DFT-PBEsol run on CsCuAs (space group C2/m), -1% biaxial strain in the (100) plane finished: N(E) within ~0.2 eV of E_F = 0.678 states/eV per atom
DFT-PBEsol run on HfSiO4 (hafnium(IV) silicate) (space group Cmmm) (remark: without LO-TO splitting) finished: highest optical phonon frequency at Γ = 847 cm⁻¹; vs experiment: HfSiO4 (I41/amd): highest zone-centre phonon 1022 cm⁻¹ (powder, Raman spectroscopy)
DFT-PBEsol run on corundum-type diindium trioxide (space group R-3c), -1.5% [1-100] uniaxial strain finished: m_e* = 0.15 m₀; vs experiment: unstrained In2O3 (Ia-3): electron mass 0.3 m_e (crystalline)
rev-vdW-DF2 run on C2I4O2Pt2 (space group C2/c), at p = 1 GPa (remark: doubtful) finished: m_h* (harmonic average over directions) = 1.747 m₀
DFT-PBEsol run on La2Ag3Sn6 (space group I4mm) finished: V/N = 25.0 Å3/atom
RPA@r2SCAN run on AsS2 (space group P-3m1) (remark: doubtful: it includes the strain energy of another functional's geometry) finished: enthalpy of formation = -0.05 eV atom⁻¹
DFT-PBEsol run on MnFeRhGe (space group F-43m), -2.4% (111) biaxial strain finished: calculated E_g = 0.00 eV
B3LYP run on Cu3As (copper(I) arsenide) (space group Pm-3m) finished: calculated lowest direct bandgap = 2.306 eV
DFT-PBEsol run on V2Ti3Si4 (space group P2_1/c), +1.5% (001) biaxial strain finished: calculated E_g = 0.00 eV
DFT-PBEsol run on L10 FeNi (space group P4/mmm), at 4 GPa finished: frequency of the lowest Γ-point optical mode (negative values denote imaginary frequencies) = 219.1 cm⁻¹
PET-OMat-S (machine-learned potential) run on Lu2Mo2C3 (space group C2/m), +0.75% (001) biaxial strain finished: energy difference ΔE with respect to the unstrained lattice = 1.640 meV/atom, average in-plane stress (σ_xx + σ_yy)/2 (tensile > 0) = 2.498 GPa
SevenNet-0 (machine-learned potential) run on Co3Cu2Ni (space group C2/m) finished: V/N = 11.3 Å3/atom
HSE06+BSE run on β-lutetium disilicate (remark: doubtful) finished: lowest direct exciton binding energy = 1.013 eV, lowest dipole-allowed exciton energy = 5.494 eV, refractive index at 589 nm including excitonic effects = 1.844; vs experiment: Lu2Si2O7 (C2/m): refractive index 1.74 (Ce-doped)
TPSS run on Cs2BaSn2Te4 (space group C2/m) (remark: doubtful: it includes the strain energy of another functional's geometry) finished: enthalpy of formation = -0.97 eV atom⁻¹
hybrid DFT (HSE06) run on Ba2SrAu3In9 (space group Fmm2) finished: N(E) within ~0.4 eV of E_F = 0.360 states/eV per atom
MGGAC run on Ba2Cu2BiAs (space group P-6m2), at p = 1.5 GPa finished: N(E) within ~0.4 eV of E_F = 0.173 states/eV per atom
vdW-DF-C09 run on AlVO4 (aluminium orthovanadate) (space group I4_1/amd) (remark: doubtful: it includes the strain energy of another functional's geometry) finished: enthalpy of formation = -2.77 eV atom⁻¹
hybrid DFT (HSE06) run on TaB (tantalum monoboride) (space group Fm-3m), in the unit cell of TaC finished: calculated E_g = 0.00 eV; vs experiment: unstrained TaB (Cmcm): band gap 0 eV (a metal, no gap)
DFT-PBEsol run on Ni3Sn4 (space group C2/m), applied [001]–[010] shear of +1.5% finished: N(E) within ~0.2 eV of E_F = 0.403 states/eV per atom, energy difference ΔE with respect to the unstrained lattice = 0.753 meV/atom, σ_shear = 0.931 GPa
DFT (r2SCAN) run on Y2Sc2O (space group P4/mmm), at 4 GPa finished: relative volume change = -5.281 %
r2SCAN+rVV10 run on C10H22MnN4O16P4 (space group P-1), at 5 GPa (remark: without LO-TO splitting) finished: highest optical phonon frequency at Γ = 3615 cm⁻¹
hybrid DFT (HSE06) run on Sr2MgIn3 (space group Cm) finished: V/N = 30.3 Å3/atom
v2-sregTM run on Rb3RhO4 (space group I4/mmm), -2% [100] uniaxial strain finished: calculated E_g = 0.00 eV
SevenNet-l3i5 (machine-learned potential) run on HgInSbSe (space group R3m) finished: enthalpy of formation = -0.23 eV atom⁻¹